DFT results

With WC, we obtain for Ti$_2$NbMo$_3$ (C2/m) (remark: doubtful: it includes the strain energy of another functional's geometry) a ΔE$_f$ of -0.1 eV atom⁻¹.
When Zr2Al3 (Fdd2) is measured, the formation enthalpy is -298 kJ/mol (orthorhombic Al3Zr2 type (oF40), 298 K, solution calorimetry in liquid Al). With AM05, we obtain for Zr2Al3 (Fdd2) (remark: doubtful: it includes the strain energy of another functional's geometry) a ΔE$_f$ of -0.5 eV atom⁻¹.
Calculations on Ti$_3$Au (P4/mmm) with SCAN (remark: doubtful: it includes the strain energy of another functional's geometry) yield a ΔE$_f$ of -0.4 eV atom⁻¹.
With LDA, we obtain for LaNiSnN (P4/nmm) (remark: doubtful: it includes the strain energy of another functional's geometry) a ΔE$_f$ of -0.8 eV atom⁻¹.
With r2SCAN+rVV10, we obtain for CrMoP$_2$ (P-6m2) (SL with (m, n) = (2, 2)) (remark: doubtful: it includes the strain energy of another functional's geometry) a ΔE$_f$ of -0.5 eV atom⁻¹.
Calculations on CuAgC$_4$N$_6$ (Amm2) (SL with (m, n) = (2, 2)) with LDA (remark: doubtful: it includes the strain energy of another functional's geometry) yield a ΔE$_f$ of 0.3 eV atom⁻¹.
Calculations on In2GaAlSb2As2 (Cm) (4 + 4 superlattice) with LAK (remark: doubtful: it includes the strain energy of another functional's geometry) yield a ΔE$_f$ of -0.3 eV atom⁻¹.
With PET-OMat-S (machine-learned potential), we obtain for TaAlSi (Pmn2$_1$) (SL with (m, n) = (2, 2)) a ΔE$_f$ of -0.2 eV atom⁻¹.
Calculations on HfZrTi$_2$Ge$_8$ (Pmm2) (SL with (m, n) = (1, 1)) with r2SCAN yield a ΔE$_f$ of -0.5 eV atom⁻¹.
Calculations on Sc4AuAg2Cd (R-3m) with HSE06 yield a ΔE$_f$ of -0.5 eV atom⁻¹.
Calculations on LaPdGe$_2$Si (I4mm) with PET-OMat-S (machine-learned potential) yield a ΔE$_f$ of -0.7 eV atom⁻¹.
Calculations on AuB$_2$ (P6/mmm) with TM yield a ΔE$_f$ of 0.7 eV atom⁻¹.
With HSE06, we obtain for ZnSnGePBi (P1) a ΔE$_f$ of 0.1 eV atom⁻¹.
Calculations on BaSrCa2Ag2 (Amm2) (1 + 1 superlattice) with MACE-MPA-0 (machine-learned potential) yield a ΔE$_f$ of -0.2 eV atom⁻¹.
With r2SCAN, we obtain for MoWPt$_4$Pd$_4$ (P2/m) (SL with (m, n) = (1, 1)) a ΔE$_f$ of -0.2 eV atom⁻¹.
Calculations on Mg$_2$Ag$_2$AsP (P4mm) (SL with (m, n) = (1, 1)) with LDA (remark: doubtful: it includes the strain energy of another functional's geometry) yield a ΔE$_f$ of -0.3 eV atom⁻¹.
In the lab, ZnMoO4 (P-1) shows a formation enthalpy of -1139.7 kJ/mol. Calculations on ZnMoO4 (P2/c) with r2SCAN yield a ΔE$_f$ of -2.0 eV atom⁻¹.
Calculations on BaPtSnGe2 (I4mm) with PBEsol yield a ΔE$_f$ of -0.7 eV atom⁻¹.
With PET-OMat-S (machine-learned potential), we obtain for CsSbTe$_2$ (R3m) a ΔE$_f$ of -0.5 eV atom⁻¹.
Calculations on delafossite CuScO$_2$ (R-3m) with LDA yield a ΔE$_f$ of -2.7 eV atom⁻¹.
With HSE06, we obtain for Al$_2$Ga$_2$Se$_3$STe$_2$ (Cm) (SL with (m, n) = (1, 1)) a ΔE$_f$ of -0.8 eV atom⁻¹.
Calculations on EuFCl (P4/nmm) with SevenNet-0 (machine-learned potential) yield a ΔE$_f$ of -3.2 eV atom⁻¹.
Calculations on YLuGe$_2$ (Pbcm) (SL with (m, n) = (2, 2)) with r2SCAN yield a ΔE$_f$ of -0.9 eV atom⁻¹.
Calculations on ScGa2 (P6/mmm) with RPA@r2SCAN yield a ΔE$_f$ of -0.6 eV atom⁻¹.